Formula  Symmetry  System  Theory  Remark  Cell volume per atom [Å^3/atom]  observed
BaIr2P2  I4/mmm  -  revPBE  -  21  volume = 19.58 Å³/atom (diffraction)
Zr10Al3Sb3  P-62m  -1.2% biaxial strain in the (0001) plane  SevenNet-l3i5 (machine-learned potential)  -  22  -
palladium thiophosphate  P-3m1  biaxially strained by -1% in the (0001) plane  PBE+D3(BJ)  -  22  unstrained Pd3P2S8 (P-3m1): volume = 22.54 Å³/atom (diffraction)
ordered MnTe0.75Se0.25  R-3m  -  GGA-PBEsol  -  22  -
vanadium pentasulfide  I4/mmm  -  PET-OMat-S (machine-learned potential)  -  30  -
Co4NiSi10  Immm  -  r²SCAN  -  13  -
Ta7NbC2N2  Pm  -1.2% biaxial strain in the (010) plane  r²SCAN  -  13  -
AuAgPb2  Fm-3m  -  MACE-MPA-0 (machine-learned potential)  -  25  -
ordered Sc0.8Al0.2N  C2/m  -  GGA-PBE  -  11  -
Cs2PNO6  Pm  biaxially strained by -2% in the (100) plane  PET-MAD-S 1.6 (machine-learned potential)  doubtful: it relaxed to a cell whose proportions differ from the given one's by over 8%  21  -
anatase-type zirconia  -  -  DFT-LDA  -  14  ZrO2 (P21/c): volume = 11.70 Å³/atom (diffraction)
SrCaTi2O6  I-42m  -  r²SCAN  -  12  -